In₅GaP₃As₃ (Cm) was studied in DFT-PBEsol, where its V/N equals 25.8 Å^3/atom.
Within DFT (LDA), Hf₂Sn₂S₅Se₃ (Pm) is found to have a V/N of 22.4 Å^3/atom.
In₂Al₄Sb₃As₃ (Cm) was studied in DFT-PBEsol, where its V/N equals 27.5 Å^3/atom.
Within PET-OMAD-S (machine-learned potential), Cu2ZrP2 (P-3m1) is found to have a V/N of 15.0 Å^3/atom.
WTi₃Si₂Ge₂ (Pm) was studied in DFT-r2SCAN, where its V/N equals 15.4 Å^3/atom.
Within DFT-PBE, 2H-indium(III) arsenide (+3% biaxial strain in the (0001) plane) is found to have a V/N of 30.7 Å^3/atom. As measured, unstrained InAs (F-43m) has a volume of 27.79 Å³/atom (diffraction).
Within MACE-MPA-0 (machine-learned potential), AuAg₂PdIn (R3m) (-3.6% biaxial strain in the (0001) plane) is found to have a V/N of 17.9 Å^3/atom.
Within DFT-PBEsol, CoCuAl (P3m1) is found to have a V/N of 12.0 Å^3/atom.
Within LAK, full-Heusler TaFe₂Al (Fm3̄m) is found to have a V/N of 13.1 Å^3/atom.
In₂GaSb₃ (Imm2) (+3.6% uniaxial strain along [100]) was studied in AM05, where its V/N equals 33.4 Å^3/atom.
Within PET-OMat-S (machine-learned potential), As₂PI (R3̄m) (at 4.5 GPa) is found to have a V/N of 21.7 Å^3/atom.
ZrHfO4 (P4/mmm) was studied in PBE+D3(BJ)-ATM, where its V/N equals 10.9 Å^3/atom.
Within PET-MAD-S 1.6+D3(BJ) (machine-learned potential), GaAl₅P₆ (P3m1) is found to have a V/N of 20.3 Å^3/atom.
ordered Ge₀.₁Si₀.₉ (Imm2) was studied in DFT-PBEsol, where its V/N equals 20.3 Å^3/atom.
LiNiMo₂O₈ (C2/c) was studied in PBE+U, where its V/N equals 11.2 Å^3/atom.
Within PBE+U, GeTiO₃ (Amm2) is found to have a V/N of 12.6 Å^3/atom.
ordered Ga₀.₈₇₅Al₀.₁₂₅As (Cm) (-2% biaxial strain in the (100) plane) was studied in DFT-PBE, where its V/N equals 23.2 Å^3/atom.
Within WC, rhombohedral elemental antimony (R3̄m) (+0.75% biaxial strain in the (0001) plane) is found to have a V/N of 30.6 Å^3/atom. Experimentally, unstrained Sb (R-3m) has a volume of 29.96 Å³/atom (4 K, diffraction).
Within DFT (LDA), NbW (Pm-3m) is found to have a V/N of 16.2 Å^3/atom.
Within SCAN, Co (cobalt metal) (Fm3̄m) (spins ferromagnetic) is found to have a V/N of 10.8 Å^3/atom. In the lab, Co (Fm-3m) shows a volume of 11.13 Å³/atom (diffraction).
ordered Sn₀.₁₂₅Si₀.₃₇₅Ge₀.₅ (Cc) was studied in GFN1-xTB (tight binding), where its V/N equals 24.1 Å^3/atom.
Within PET-OMAD-S (machine-learned potential), W3Mo5N8 (P-3m1) (-2% biaxial strain in the (0001) plane) is found to have a V/N of 9.6 Å^3/atom.
Within optB88-vdW, ordered W₀.₅Mo₀.₅Te₂ (P6̄m2) (+1.5% biaxial strain in the (0001) plane) is found to have a V/N of 27.8 Å^3/atom.
Within PET-OMAD-S (machine-learned potential), LiCuTi₄S₈ (F4̄3m) (+2% uniaxial strain along [111]) is found to have a V/N of 17.6 Å^3/atom.
CoNi₃GeSi₃ (Pm) was studied in DFT (LDA), where its V/N equals 11.7 Å^3/atom.
Pb3Ge13 (P3m1) was studied in PET-OMat-S (machine-learned potential), where its V/N equals 27.4 Å^3/atom.
Within PET-MAD-S 1.6 (machine-learned potential), In3Al3N5P (P3m1) is found to have a V/N of 14.3 Å^3/atom.
Pt2Mo-type VNi₂ (Immm) (-1% uniaxial strain along [010]) was studied in MEAM (force field) (remark: doubtful: it relaxed to a cell whose proportions differ from the given one's by over 8%), where its V/N equals 12.1 Å^3/atom. In the lab, unstrained VNi2 (Immm) shows a volume of 11.57 Å³/atom (diffraction).
rock-salt PbSe (Fm-3m) (at 1 GPa) was studied in r2SCAN+rVV10, where its V/N equals 28.5 Å^3/atom. Measurements on PbSe (Fm-3m) at ambient pressure find a volume of 28.67 Å³/atom (298 K, diffraction).
cubic germanium monotelluride (Fm3̄m) was studied in DFT-PBE, where its V/N equals 27.6 Å^3/atom. In experiments on it, the volume is 27.27 Å³/atom (diffraction).
Within DFT-PBEsol, Pd₂Au₃Bi₂Si₃ (P2/m) is found to have a V/N of 19.2 Å^3/atom.
Ti2TaCo6Al3 (Pmm2) (+1% biaxial strain in the (001) plane) was studied in EAM (force field), where its V/N equals 14.0 Å^3/atom.